Calculated properties

Compound  Space group  Case  Theory  Remark  Result  observed
SO₃  P2₁/c  +3% (010) biaxial strain, out-of-plane dimension fixed  G0W0+BSE  -  ground-state direct-exciton binding energy 2.460 eV; energy of the first bright exciton 7.830 eV; refractive index n at 589 nm with electron-hole interaction 1.571  -
AuN₂Te  P-1  -  rVV10  -  modulus of rigidity (Hill average) 4.32 GPa; Young's modulus (Voigt–Reuss–Hill average) 11.47 GPa; ν_VRH 0.329  -
NiGaAl  F-43m  on the lattice of CuGaAl  DFT (r2SCAN)  -  lowest q = 0 optical phonon frequency ν_opt (minus sign if imaginary) 186.4 cm-1  -
intermetallic Pd₉Al₂In  Immm  -  DFT (PBEsol)  -  E_f -0.6 eV atom⁻¹  -
InTe  R-3m  -  r2SCAN+D3(BJ)  -  unit cell dimension a 4.325 Å; unit-cell edge length c 26.75 Å; theoretical density 5.574 g/cm³; mean nearest-neighbor separation 2.813 Å; minimum first-shell coordination distance d_min of Te 2.850 Å; longest Te bond length in the first coordination shell 2.850 Å  InTe (tetragonal, I4/mcm): density 6.29 g/cm³
intermetallic NbCo₅  P-62m  -  optB88-vdW  doubtful: it includes the strain energy of another functional's geometry  E_f -0.1 eV atom⁻¹  -
In₂AlP₂As  I-4m2  -0.8% biaxial strain parallel to (001)  hybrid DFT (HSE06)  -  calculated band gap E_g 1.7 eV  -
tin hafnium oxide (SnHfO₃)  R3m  -4.5% biaxial strain parallel to (0001)  DFT-LDA  without LO-TO splitting  highest-frequency Γ mode without LO–TO splitting 694 cm-1  -
rubidium gold iodide (Rb₃AuI₂)  Immm  -  DFT (r2SCAN)  -  E_f -1.3 eV atom⁻¹  -
zirconium niobium molybdenum nitride (Zr₂NbMoN₄)  Pmm2  -  hybrid DFT (HSE06)  -  E_f -1.2 eV atom⁻¹  -
ordered Sn₀.₄Si₀.₄Ge₀.₂  R3m  ε_[0001] = -0.8%, uniaxial  PBEsol+SOC  -  calculated band gap E_g 0.0 eV  -
cesium mercury bromide (Cs₂HgBr)  Cmcm  -  HISS  doubtful  N(E) within ~0.2 eV of E_F 0.451 states/eV per atom  -
MnCuP4  P2/m  -  SevenNet-l3i5 (machine-learned potential)  -  bulk modulus 125 GPa  -
K₂SiP₂  Ibam  -  DFT (r2SCAN)  -  unit cell dimension a 6.869 Å; lattice parameter b 12.98 Å; unit-cell edge length c 6.095 Å; theoretical density 2.057 g/cm³; mean nearest-neighbor separation 2.697 Å  a = 6.867 Å (quoted from Eisenmann and Somer, on the paper's own axes)
HfGeO₄  I-4m2  -  LMBJ  -  electron band mass 0.65 m_e  -
CrB-type HfAl  Cmcm  -  DFT (PBEsol)  -  bulk modulus 124 GPa  -